Computed values

- Pt3Ta (Pm-3m): DFT (PBEsol) average volume per atom 15 Å^3/atom; vs experiment: Pt3Ta (Pmmn): volume 15.39 Å³/atom (diffraction)
- InPd2Zn (Fm-3m): LAK N(E) within ~0.2 eV of EF 0.361 states/eV per atom, Fermi velocity averaged over the Fermi surface 10.15 10⁵ m/s
- Sc3InN4 (Pmmm), +2.4% biaxial strain in the (010) plane, other dimensions held: PET-OMat-S+D3(BJ) (machine-learned potential) lowest zone-centre optic mode frequency (negative when imaginary) 113.0 cm^-1
- Mo5W2Ta (I4/mmm): PET-OMat-S (machine-learned potential) single-crystal elastic constant C44 99.27 GPa, Poisson's ratio from the Hill-averaged bulk and shear moduli 0.305, longitudinal acoustic velocity (polycrystalline average) 5.557 km s⁻¹, transverse sound velocity vt of the polycrystalline aggregate 2.942 km s⁻¹, Debye temperature from elastic constants 387.4 K
- VCdAgSO3 (P1), on the lattice of AgZnVSO3: r2SCANh calculated energy band gap 2.5 eV
- HfPt2Ga (P63/mmc), +1.5% biaxial strain in the (11-20) plane: r2SCAN meta-GGA average volume per atom 17 Å^3/atom
- Al2CuSe4 (P-42m): PET-OMAD-S (machine-learned potential) (remark: without LO-TO splitting) highest-frequency Γ mode without LO–TO splitting 388 cm^-1
- NbHfC2 (R-3m), +2% biaxial strain in the (11-20) plane: DFT-LDA average volume per atom 12 Å^3/atom
- ordered SrTe0.5S0.5 (P4/mmm): DFT (PBEsol) average volume per atom 32 Å^3/atom
- In3Cd3P3Se2S (Cm), at 0.5 GPa: mTASK calculated Eg (direct) 2.009 eV
- MgPSe3 (R-3): HSE06+D3 calculated energy band gap 3.1 eV
- Ta4Ti (R-3m): HISS single-crystal elastic constant C33 321.0 GPa, single-crystal elastic constant C44 51.14 GPa, Poisson's ratio from the Hill-averaged bulk and shear moduli 0.364, longitudinal acoustic velocity (polycrystalline average) 4.342 km s⁻¹, transverse sound velocity vt of the polycrystalline aggregate 2.005 km s⁻¹, Debye temperature from elastic constants 257.1 K
- Sc2InGaN4 (P3m1), +0.8% uniaxial strain along [0001]: evGW0@r2SCAN calculated Eg (direct) 2.515 eV
- Mo (Im-3m), +3% uniaxial strain along [001]: r2SCAN-L N(E) within ~0.2 eV of EF 0.643 states/eV per atom, Fermi velocity averaged over the Fermi surface 7.553 10⁵ m/s, free-carrier plasma energy averaged over all directions 8.284 eV, Drude plasma frequency for light polarized in the basal plane 8.309 eV, Drude plasma frequency for light polarized along c 8.233 eV, mean ρ0 × λ over crystal directions 6.255 10⁻¹⁶ Ω m²; vs experiment: Mo (Im-3m): product of resistivity and mean free path 7.7 10⁻¹⁶ Ω m² (film, 295 K, by Fuchs' model, Fuchs-Sondheimer fit of resistivity against thickness); unstrained Mo (Im-3m): plasma energy 7.46 eV (Drude fit by eye to infrared optical constants), plasma energy 7.5 eV, plasma energy 7.46 eV (by Drude fit to optical constants)
- MgCaLi2Br4Cl2 (P1): DFT (PBEsol) average volume per atom 24 Å^3/atom
- ZnAu4Hf (Cmmm): PET-MAD-S 1.6 (machine-learned potential) formation energy per atom -0.4 eV per atom
- BiLi2RbBr3Cl3 (P1): evGW0@r2SCAN calculated energy band gap 6.0 eV
- Hf2S (P63/mmc): r2SCAN meta-GGA cell length a 3.382 Å, cell length c 11.74 Å, crystal density 11.11 g/cm^3, ⟨dNN⟩ 2.627 Å, shortest center-to-vertex distance in the Hf coordination polyhedron 2.627 Å, d_max from Hf to its first coordination shell 2.627 Å; vs experiment: a = 3.37, c = 11.79 Å (anti-2Ha-NbS2 type), density 11 g/cm³ (x-ray)
- fluorite-type Sn2Pt (Fm-3m), +2% biaxial strain in the (111) plane: optB88-vdW lowest zone-centre optic mode frequency (negative when imaginary) 101.7 cm^-1
- ordered In0.8Ga0.2P (I-4), -4.5% uniaxial strain along [100], other dimensions held: HSE06 hybrid DFT calculated Eg (direct) 1.674 eV, strain energy 18.75 meV/atom, uniaxial stress σ (positive in tension) -5.548 GPa; vs experiment: unstrained In0.8Ga0.2P (alloy, F-43m): band gap 1.54 eV (single crystal, 300 K, direct, absorption)
- InMnSn (P4/nmm): TM net spin moment 1.1 μB per atom
- Zn5CuIr2 (I4/mmm): MACE-MPA-0 (machine-learned potential) single-crystal elastic constant C44 82.84 GPa, Poisson's ratio from the Hill-averaged bulk and shear moduli 0.338, longitudinal acoustic velocity (polycrystalline average) 4.494 km s⁻¹, transverse sound velocity vt of the polycrystalline aggregate 2.225 km s⁻¹, Debye temperature from elastic constants 310.3 K
- ordered Mg0.25Cd0.5Zn0.25Se (Pm): r2SCAN meta-GGA cell length a 6.911 Å, lattice constant b 4.213 Å, cell length c 7.319 Å, crystal density 4.912 g/cm^3, ⟨dNN⟩ 2.539 Å, β (conventional cell) 90.05 deg
- CuAl (P6/mmm): DFT (PBEsol) N(E) within ~0.2 eV of EF 0.307 states/eV per atom
- ordered Zn2Si0.5Ge0.5O4 (F-43m): DFT (PBEsol) B0 194 GPa
- In2Ga3As4Sb (Cm): MACE-MPA-0 (machine-learned potential) VRH shear modulus G 24.66 GPa, Hill Young's modulus EH 63.92 GPa, Poisson's ratio from the Hill-averaged bulk and shear moduli 0.296, HV (empirical estimate) 3.723 GPa, longitudinal acoustic velocity (polycrystalline average) 4.028 km s⁻¹, transverse sound velocity vt of the polycrystalline aggregate 2.167 km s⁻¹
- Sr3CaBr8 (I4/mmm), +1.5% uniaxial strain along [001]: B1WC calculated energy band gap 5.0 eV
- Nb2CSTe (Cm): vdW-DF2 calculated energy band gap 0.0 eV
- Sc4TiVNi6 (C2/m), at 10 GPa: r2SCAN meta-GGA lowest zone-centre optic mode frequency (negative when imaginary) 47.36 cm^-1
- Ti2WAl3 (P2/m): HSE06 hybrid DFT N(E) within ~0.4 eV of EF 0.487 states/eV per atom, ω_max(Γ) of the simulation cell 358.0 cm^-1
- Mg4OTe3 (R3m): DFT (PBEsol) lowest zone-centre optic mode frequency (negative when imaginary) -175.4 cm^-1
- InAgTi6 (Pm-3): SevenNet-l3i5 (machine-learned potential) B0 108 GPa